| formula | symmetry | case | functional | remark | result | lab value |
|---|---|---|---|---|---|---|
| CaBePH | P3m1 | - | TASK | - | harmonic mean of the directional hole effective masses 0.495 m0 | - |
| Zn<sub>6</sub>S<sub>3</sub>Te<sub>2</sub>Se | C2 | - | r2SCAN | - | mean atomic volume 22.9 Å³ per atom | - |
| AlSb | F-43m | ε_[110] = +1%, uniaxial | r2SCAN | without LO-TO splitting | highest Γ-point phonon frequency 315 1/cm | unstrained AlSb (F-43m): highest zone-centre phonon 319 cm⁻¹ (infrared reststrahlen reflectivity) |
| VIr3 | Pm-3m | +3% uniaxial strain along [001], other dimensions held | SevenNet-l3i5 (machine-learned potential) | - | energy relative to the unstrained structure 16.96 meV/atom; uniaxial stress (+ tensile, − compressive) 12.35 GPa | - |
| ZnAs<sub>2</sub> | I4<sub>1</sub>22 | - | SCAN | - | formation energy -0.11 eV/atom | ZnAs2 (P21/c): formation enthalpy -73.61 kJ/mol (emf of a molten-salt cell) |
| Rb<sub>2</sub>SrOsO<sub>6</sub> | Fm-3m | - | WC | doubtful: it includes the strain energy of another functional's geometry | formation energy -1.84 eV/atom | - |
| NaAlVO<sub>4</sub> | I-4 | - | PBEsol | without LO-TO splitting | highest Γ-point phonon frequency 854 1/cm | - |
| KPo2Y | No. 194 | - | vdW-DF-C09 | - | theoretical lowest direct band-gap energy E<sub>dir</sub> 1.750 eV | - |